First-principles data

Within optPBE-vdW, Ba3CoO6 (C2/m) (lattice fixed to that of Ba3IrO6) is found to have a magnetic moment of 0.30 μB/atom.
Within hybrid DFT (HSE06), Hf2Zr2TiCrN6 (C2) (remark: not the ground state) is found to have a magnetic moment of 0.29 μB/atom.
Within EV93, BaCrSO (P21/m) is found to have a magnetic moment of 0.00 μB/atom.
Pt2NiGa (P4/mmm) (+6.75% shear strain between [001] and [100]) was studied in LDA (VWN), where its magnetic moment equals 0.00 μB/atom.
In the lab, Ni3Ga (Pm-3m) shows a saturation moment per atom of 0.029 μB (doped with 0.1 at.% Fe; printed per Fe atom, magnetization). Within DFT (LDA), L12 Ni3Ga is found to have a magnetic moment of 0.18 μB/atom.
Within PBEsol+U+SOC, β-Co2As2O7 (C2/m) (at 5 GPa) is found to have a magnetic moment of 0.54 μB/atom.
Within r²SCAN+rVV10, MnCo2Pd (P4mm) (9 GPa) is found to have a magnetic moment of 1.92 μB/atom.
Within hybrid DFT (HSE06), MgCr2SnO6 (R3) (on the lattice of MnCr2SnO6) is found to have a magnetic moment of 0.60 μB/atom.
FePt2Zn (P4/mmm) was studied in DFT (PBEsol), where its magnetic moment equals 0.85 μB/atom.
B2 CoZr (Pm-3m) was studied in r²SCAN+SOC (remark: not the ground state), where its magnetic moment equals 0.50 μB/atom.
VSCl (C2/m) was studied in HSE06+D3(BJ) (remark: doubtful: the run may have ended in a false, metastable or unconverged electronic or spin state), where its magnetic moment equals 0.21 μB/atom.
Within DFT (r2SCAN), D019 Fe3Ga ((10-10) in-plane biaxial strain of +0.8%) is found to have a magnetic moment of 1.89 μB/atom.
Within HSEsol, MnCr2Se4 (P-1) (remark: doubtful) is found to have a magnetic moment of 0.00 μB/atom.
Within TASK, Au10CoNi (I4/mmm) (remark: not the ground state) is found to have a magnetic moment of 0.23 μB/atom.
Within hybrid DFT (HSE06), Cs2PuBrCl5 (Cm) is found to have a magnetic moment of 0.44 μB/atom.
Within DFT (PBEsol), MnRh2Al3 (P4/mmm) ((001) in-plane biaxial strain of -1.5%) is found to have a magnetic moment of 0.28 μB/atom.
CoNiAgIr (Pmm2) (-0.5% uniaxial strain along [010]) was studied in MS-PBEl, where its magnetic moment equals 0.85 μB/atom.
Within optB86b-vdW+U, GdSnN (P4/nmm) (2 GPa) is found to have a magnetic moment of 2.21 μB/atom.
Within HISS, MoRu3Co2 (P-6m2) is found to have a magnetic moment of 1.14 μB/atom.
Within mTASK, MnCuZn6 (P4/mmm) ((001) in-plane biaxial strain of +2%) is found to have a magnetic moment of 0.48 μB/atom.
CuSiSO2 (Pmc21) (at 1 GPa) was studied in r²SCAN+rVV10 (remark: doubtful: the k-mesh, or the interpolation on it, may be too coarse), where its magnetic moment equals 0.08 μB/atom.
Rh2Cu3 (R-3m) (on the lattice of Au2Cu3) was studied in DFT (PBEsol), where its magnetic moment equals 0.36 μB/atom.
TiPt2Se4Te2 (P-3m1) ([11-20] axis strained uniaxially by -2%) was studied in rVV10, where its magnetic moment equals 0.03 μB/atom.
Rb2VF4 (I4/mmm) was studied in LC-ωPBE, where its magnetic moment equals 0.00 μB/atom.
Within DFT (PBEsol), Mg3Mn2HgSe6 (P3m1) (lattice fixed to that of Mg3Mn2HgS6) is found to have a magnetic moment of 0.82 μB/atom.
As measured, unstrained TiCo2Ge (L2_1 Heusler, Fm-3m) has a saturation moment per atom of 0.485 μB (5 K, SQUID magnetometry). TiCo2Ge (Fm-3m) (lattice fixed to that of TiCo2Si) was studied in MS2, where its magnetic moment equals 0.50 μB/atom.
Within PBEsol+SOC, Pb2CoZnO2Se2 (P3m1) (remark: not the ground state) is found to have a magnetic moment of 0.36 μB/atom.
YCo2Si2 (I4/mmm) (lattice fixed to that of YAu2Si2) was studied in MS2, where its magnetic moment equals 0.37 μB/atom.
Ti3Ag5 (Amm2) was studied in WC, where its magnetic moment equals 0.30 μB/atom.
Within DFT (r2SCAN), ScNiAs (F-43m) (on the lattice of ScPdAs) is found to have a magnetic moment of 0.00 μB/atom.
MnCrB2 (Amm2) (lattice fixed to that of WCrB2) was studied in WC, where its magnetic moment equals 0.62 μB/atom.
MgNiO2 (P4/mmm) was studied in HSE12s, where its magnetic moment equals 0.50 μB/atom.